Calculated properties

According to LDA, CdScS2 (R-3m) has an incompressibility of 65 GPa.

At the PET-OMAD-S (machine-learned potential) level, ZrGeO4 (Cmmm) shows an incompressibility of 215 GPa. In the lab, ZrGeO4 (I41/a) shows a bulk modulus of 238 GPa (high-pressure angle-dispersive powder X-ray diffraction).

At the r²SCAN level, TaGeAs (P3<sub>2</sub>12, No. 153) shows an incompressibility of 155 GPa.

According to PET-OMat-S (machine-learned potential), La<sub>2</sub>HfN (Immm, No. 71) has an incompressibility of 46 GPa.

According to PET-OMat-S (machine-learned potential), ReAlPb (I4mm) has an incompressibility of 115 GPa.

At the MACE-MPA-0 (machine-learned potential) level, LuTiSn (P4/nmm) shows an incompressibility of 75 GPa.

According to GGA-PBEsol, TaNb<sub>3</sub>Mo<sub>2</sub>C<sub>3</sub> (P3m1, No. 156) has an incompressibility of 256 GPa.

According to GGA-PBEsol, MgCd<sub>3</sub>S<sub>2</sub>Se<sub>2</sub> (Pm, No. 6) has an incompressibility of 55 GPa.

At the SevenNet-0 (machine-learned potential) level, Sc<sub>3</sub>AsS<sub>2</sub> (Immm, No. 71) shows an incompressibility of 81 GPa.

According to GGA-PBEsol, In<sub>5</sub>PAsSb<sub>3</sub> (Imm2, No. 44) has an incompressibility of 49 GPa.

According to r²SCAN, potassium nitrite (C2, No. 5) has an incompressibility of 20 GPa.

According to SOGGA, VRuNi2 (P4/mmm) has an incompressibility of 269 GPa.

At the EAM (force field) level, MoCuAl (Imma, No. 74) shows an incompressibility of 141 GPa.

At the PET-OMAD-S (machine-learned potential) level, Zr4CP3 (Pm-3m) shows an incompressibility of 143 GPa.

At the GGA-PBEsol level, Ca2Rh (I4/mmm) shows an incompressibility of 33 GPa.

At the HSE06 level, TiZr<sub>2</sub>Zn<sub>3</sub> (P4/mmm, No. 123) shows an incompressibility of 114 GPa.